Simulation summary

Sn2GeSi (P3m1), B substituting for Si (next to 1 Ge and 3 Sn), 1 in 8
functional: DFT-PBEsol
remark: doubtful
substitution energy: 0.68 eV

quartz (silica) (#152), (0001) slab, 5.5 Å film
functional: DFT-PBE
ionization energy: 8.28 eV
observed: SiO2 (amorphous): ionisation energy 9.4 eV

CeIr3 (R-3m)
functional: DFT-r2SCAN
remark: doubtful: the average over energy may be far from the value at the Fermi level itself, and can even change the other way
density of states within about 0.4 eV of the Fermi level: 1.388 states/eV per atom

LaH<sub>2</sub> (lanthanum dihydride), slab model of the (111) surface, about 10 Å thick, with N for the outermost H
functional: DFT-PBE
density of states within about 0.2 eV of the Fermi level: 0.340 states/eV per atom

SnSi<sub>2</sub>Ge<sub>3</sub>(100) slab (#119), 6.1 Å film, hydrogen-capped
functional: DFT-PBE
electron affinity: 3.31 eV

NiCu<sub>5</sub>(010) slab (#65), 5.3 Å film
functional: DFT-PBEsol
density of states within about 0.2 eV of the Fermi level: 0.358 states/eV per atom

InAl<sub>2</sub>P<sub>3</sub> (#156)
functional: r²SCAN+rVV10
computed widest gap near the Fermi level: 1.534 eV
computed gap between filled and empty levels: 1.534 eV

Cd<sub>2</sub>HgZnS<sub>4</sub> (#156)
functional: rSCAN
computed widest gap near the Fermi level: 1.075 eV
computed gap between filled and empty levels: 1.075 eV

YNbO<sub>4</sub> (yttrium niobate) (#4), (001) slab, 15.8 Å film
functional: DFT-PBE
ionization energy: 3.53 eV

ScTaC<sub>2</sub> (#166), S replacing C, 1 in 14
functional: MACE-MPA-0 (machine-learned potential)
substitution energy: -0.98 eV

ScInN<sub>2</sub>, slab model of the (010) surface, about 8 Å thick ({110} on the underlying cubic axes), with Al for the outermost Sc
functional: DFT-PBEsol
work function: 4.96 eV

Al2PAs (P3m1), neutral As vacancy, 36-atom cell
functional: DFT-PBE
mean outward shift of the defect site's first shell of neighbours: -0.143 Å
largest shift of a host atom: 0.573 Å

3R-tungsten disulfide, freestanding sheet, 4 layers
functional: PBE+D3(BJ)
mean electron mass: 0.64 m_e

RuCo2NiSi8 (P4/mmm), Cu substituting for Co, 1 in 4
functional: DFT-PBEsol
substitution energy: 1.53 eV

InSb (indium antimonide)
functional: MACE-MPA-0 (machine-learned potential)
volume: 36.1 Å³/atom
observed: volume 33.98 Å³/atom (diffraction)

InS (indium monosulfide), P replacing S in a sheet, 25% P
functional: DFT-r2SCAN
remark: doubtful
electron affinity: 5.97 eV

OsRhAl2 (Fm-3m), (110) surface, 8.4 Å film
functional: DFT-PBE
density of states within about 0.2 eV of the Fermi level: 0.574 states/eV per atom

BiInSb<sub>4</sub>Te<sub>9</sub> (#8)
functional: PBE+D3(BJ)
mean spacing of the layers: 9.939 Å

PtNi<sub>3</sub>Al<sub>4</sub> (#123), neutral Pt-on-Al antisite defect (13-fold site), 32-atom cell
functional: DFT-PBEsol
density of states within about 0.4 eV of the Fermi level: 0.450 states/eV per atom

silicon-III(110) slab, 4.7 Å film, hydrogen-capped
functional: DFT-PBE
electron affinity: 2.97 eV

CsAsSe<sub>2</sub> (#14)
functional: DFT-PBEsol
lattice constant a: 6.990 Å
lattice constant b: 14.70 Å
lattice constant c: 11.16 Å

marcasite iron ditelluride
functional: DFT-PBEsol
computed band gap: 0.00 eV
observed: band gap 0.92 eV (thermal gap)

Ga<sub>3</sub>Al<sub>2</sub>P<sub>3</sub>As<sub>2</sub>(100) slab (#44), 3.9 Å film
functional: DFT-PBEsol
mean distance to the nearest neighbour: 2.317 Å
distance between the film's outermost nuclei: 2.986 Å
shortest distance between two atoms: 2.278 Å

ZrPtGe (F-43m), (110) surface, 10.8 Å film
functional: DFT-r2SCAN
ionization energy: 4.06 eV

InGaPAs(010) slab (#8), 8.3 Å film
functional: HSE06@PBE
computed band gap: 1.75 eV

SnGeSe<sub>4</sub> (#10), under +1.5% of biaxial strain in the (100) plane ({0001} on the underlying hexagonal axes)
functional: PBE+D3(BJ)
density of states within about 0.4 eV of the Fermi level: 0.262 states/eV per atom

TiMoN<sub>2</sub>(11-20) slab (#187), 5.7 Å film
functional: DFT-PBEsol
work function: 4.04 eV

Si<sub>3</sub>Ge<sub>2</sub>Sn(11-20) slab (#156), 6.0 Å film, hydrogen-capped
functional: DFT-r2SCAN
computed band gap: 1.71 eV

CuO (cupric oxide) (#131), (101) slab, 5.1 Å film
functional: DFT-PBE
mean distance to the nearest neighbour: 1.873 Å
distance between the film's outermost nuclei: 3.619 Å
shortest distance between two atoms: 1.846 Å

ZrTa<sub>2</sub>Si<sub>6</sub> (#21), neutral Ta vacancy, 36-atom cell
functional: vdW-DF
density of states within about 0.4 eV of the Fermi level: 0.300 states/eV per atom

Na<sub>4</sub>SnO<sub>4</sub> (sodium orthostannate) (#2), neutral O vacancy (site 3 of 4), 36-atom cell
functional: B3LYP
computed widest gap near the Fermi level: 2.713 eV
computed gap between filled and empty levels: 2.713 eV

Bi2Sb2Se3S3 (Cm)
functional: PBE+D3(BJ)
energy of formation: -0.38 eV/atom